formula & symmetry & experimental value & functional & E_form [eV per atom] \\
\hline
lanthanum ditelluride (LaTe2) & P-62m, hexagonal & - & PBE & -1.24 \\
VP2O7 & P-1 & - & PBE & -1.95 \\
cubic silicon nitride & - & formation enthalpy = -776 kJ/mol (powder, oxide melt drop solution calorimetry) & r²SCAN & -1.12 \\
LuWO4Cl & P-1, triclinic & - & r²SCAN & -2.79 \\
BaTeF8 & I-4 & - & r²SCAN & -2.66 \\
K3CuF6 & Fm-3m & - & r²SCAN & -2.55 \\
bismuth tetroxide (BiO2) & C2/c, monoclinic & - & LDA & -1.27 \\
K2MnCl5 & P4/mmm, tetragonal & - & r²SCAN+U & -1.77 \\